Calculated properties

Q: What does PBEsol give for ordered Al$_{0.25}$Ga$_{0.75}$P$_{0.5}$As$_{0.25}$Sb$_{0.25}$ in Pmm2, #25?
A: The longitudinal speed of sound in a polycrystal is 5.321 km/s, the transverse speed of sound in a polycrystal is 3.059 km/s and the elastic Debye temperature is 357.1 K.

Q: What does r2SCAN give for ordered Cs$_{0.6}$Li$_{0.4}$Cl in Imm2, #44 (constrained to the Cs$_{3}$Li$_{2}$Br$_{5}$ lattice)?
A: The mean distance to the nearest neighbour is 2.926 Å and the mean distance from the Cl site to its first shell of neighbours is 3.486 Å.

Q: What does r2SCAN give for BaZn in P4/mmm (on the lattice of BaMg)?
A: The mean distance to the nearest neighbour is 3.791 Å and the mean distance from the Zn site to its 8 nearest neighbours is 3.791 Å.

Q: What does PET-OMAD-S (machine-learned potential) give for MgSeO4 in Cmcm?
A: The mean lattice thermal conductivity at 300 K is 7.337 W/(m K) and the mean lattice thermal conductivity at 300 K with a single isotope of each element is 7.435 W/(m K).

Q: What does r2SCAN give for Ta$_{2}$TiVSi$_{4}$ in Pmm2, #25?
A: The formation energy is -0.32 eV/atom.

Q: What does LDA give for ZrTiNi2Ge4 in P4mm (remark: doubtful: it includes the strain energy of another functional's geometry)?
A: The formation energy is -0.60 eV/atom.

Task: estimate the r2SCAN+SOC result for Ti6MoSn in Pm-3.
Answer: formation energy -0.11 eV/atom

Q: What does PBEsol give for Y$_{2}$GeS in I-42d, #122 (constrained to the In$_{2}$GeS lattice) (remark: without LO-TO splitting)?
A: The highest zone-center phonon frequency is 322 cm-1.

Task: estimate the LDA result for cubic antiperovskite Sr3GeO in Pm-3m.
Answer: volume 24.0 Å³/atom
In experiments on Sr3GeO (Pnma), the volume is 25.73 Å³/atom (diffraction).

Q: What does PET-OMat-S (machine-learned potential) give for NaSbSe$_{2}$ in R-3m, #166 (biaxial ε$_{∥}$ = +0.75%, (11-20) plane) (remark: without LO-TO splitting)?
A: The highest zone-center phonon frequency is 180 cm-1.

Q: What does r2SCAN give for MgMnC2O6 in R-3 (-1.5% biaxial strain in the (10-10) plane)?
A: The largest spin moment on one atom is 4.429 μB, the energy relative to the unstrained cell is 2.873 meV/atom and the mean in-plane stress, positive in tension is -3.210 GPa.

Task: estimate the HSE06 result for Zr3ZnN in Pm-3m.
Answer: theoretical band gap 0.00 eV

Task: estimate the r2SCAN result for SrO in P63/mmc.
Answer: elastic constant C33 163.2 GPa, elastic constant C44 44.63 GPa and Poisson's ratio (Hill average) 0.346
As measured, SrO (cubic, Fm-3m) has a Poisson's ratio of 0.21 (293 K, polycrystal average from single-crystal data).

Q: What does HSE06 give for Hf3MoZr2C2N4 in Amm2?
A: The density of states within about 0.4 eV of the Fermi level is 0.186 states/eV per atom and the largest spin moment on one atom is 1.128 μB.

Task: estimate the Buckingham (force field) result for anatase TiO2 in I41/amd (-1.6% biaxial strain in the (001) plane).
Answer: volume 11.2 Å³/atom
When unstrained TiO2 (I41/amd) is measured, the volume is 11.35 Å³/atom (298 K, diffraction).

Task: estimate the TM result for YBaCuFeO$_{5}$ in P4mm, #99 (remark: not the ground state).
Answer: net magnetic moment 0.52 μB/atom

Task: estimate the r2SCAN result for Cs$_{2}$Ag$_{2}$ZrS$_{3}$Se in P1, #1 (remark: doubtful).
Answer: hole mass (harmonic mean over directions) 0.893 m_e

Task: estimate the r2SCAN result for KBC in P6$_{3}$/mmc, #194.
Answer: formation energy 0.12 eV/atom

Task: estimate the MACE-MPA-0+D3(BJ) (machine-learned potential) result for CsSrGaCl$_{6}$ in P312, #149.
Answer: volume 34.7 Å³/atom

Q: What does PBEsol give for NaLiTeO$_{4}$ in I-4, #82 (+0.8% axial strain in the [110] direction)?
A: The energy relative to the unstrained cell is 0.069 meV/atom and the uniaxial stress, positive in tension is 0.169 GPa.

Task: estimate the PBEsol result for BaSrZrS$_{4}$ in P2$_{1}$/m, #11.
Answer: mean electron effective mass 0.65 m_e

Q: What does LDA give for NaLi$_{5}$O$_{6}$ in Cm, #8?
A: The mean electron effective mass is 1.30 m_e.

Task: estimate the r2SCAN result for Li2AlO2F in P-3m1.
Answer: volume 7.9 Å³/atom

Q: What does PBEsol give for Ti3Cu2 in I4/mmm (on the lattice of Zr3Cu2) (remark: without LO-TO splitting)?
A: The highest zone-center phonon frequency is 177 cm-1.

Task: estimate the PBE0+SOC result for ZnPbF$_{6}$ in R-3, #148.
Answer: theoretical smallest direct gap 4.973 eV

Task: estimate the PBEsol result for Sr$_{2}$Mg$_{3}$AsP$_{7}$ in Cm, #8.
Answer: longitudinal speed of sound in a polycrystal 5.620 km/s, transverse speed of sound in a polycrystal 3.266 km/s and elastic Debye temperature 391.6 K

Task: estimate the PBEsol result for MoPt3 in P63/mmc.
Answer: volume 15.0 Å³/atom

Task: estimate the HSE06 result for CaLa2AuAl3Ge2 in Amm2.
Answer: density of states within about 0.2 eV of the Fermi level 0.345 states/eV per atom

Q: What does optB88-vdW give for KAuO2 in Cmcm (+1.5% biaxial strain in the (001) plane)?
A: The volume is 19.6 Å³/atom.
In experiments on unstrained KAuO2 (Pmmm), the volume is 15.75 Å³/atom (diffraction).

Task: estimate the HSE06 result for ordered W$_{0.2}$Mo$_{0.8}$ in C2/m, #12.
Answer: theoretical band gap 0.00 eV

Task: estimate the PET-MAD-S 1.6 (machine-learned potential) result for CsLi2AsBr6 in R-3, No. 148.
Answer: elastic constant C44 4.48 GPa, Poisson's ratio (Hill average) 0.282, longitudinal speed of sound in a polycrystal 2.636 km/s, transverse speed of sound in a polycrystal 1.452 km/s and elastic Debye temperature 148.3 K

Task: estimate the MS2 result for LaCoH6 in R-3m (-1.5% biaxial strain in the (0001) plane).
Answer: energy relative to the unstrained cell 2.399 meV/atom and mean in-plane stress, positive in tension -3.008 GPa